Computed values

## Cu2GeTeS2 (space group Imm2), temperature: 300
Boltzmann equation in PET-MAD, on a structure that the potential relaxed and DFT didn't results
share of the lattice thermal conductivity that is tunnelling between modes at 300 K by the Boltzmann equation in a learned potential: 2.07 %
share of the heat-carrying phonons' scattering that is by four-phonon collisions at 300 K by the Boltzmann equation in a learned potential: 19.1 %
free path beyond which half of the heat is carried at 300 K by the Boltzmann equation in a learned potential: 96.7 nm
lattice thermal conductivity along a at 300 K by the Boltzmann equation in a learned potential: 5.77 W/(m K)
lattice thermal conductivity along b at 300 K by the Boltzmann equation in a learned potential: 4.17 W/(m K)
lattice thermal conductivity along c at 300 K by the Boltzmann equation in a learned potential: 4.07 W/(m K)

## SbSiTe3 (space group R-3), temperature: 300
Boltzmann equation in PET-MAD, on a structure that the potential relaxed and DFT didn't results
share of the lattice thermal conductivity that is tunnelling between modes at 300 K by the Boltzmann equation in a learned potential: 3.46 %
share of the heat-carrying phonons' scattering that is by four-phonon collisions at 300 K by the Boltzmann equation in a learned potential: 6.7 %
free path beyond which half of the heat is carried at 300 K by the Boltzmann equation in a learned potential: 38.0 nm
lattice thermal conductivity along a at 300 K by the Boltzmann equation in a learned potential: 3.69 W/(m K)
lattice thermal conductivity along b at 300 K by the Boltzmann equation in a learned potential: 3.69 W/(m K)
lattice thermal conductivity along c at 300 K by the Boltzmann equation in a learned potential: 0.79 W/(m K)
experiment: thermal conductivity = 1 W/(m K) (polycrystal, 310 K, less the electrons' part)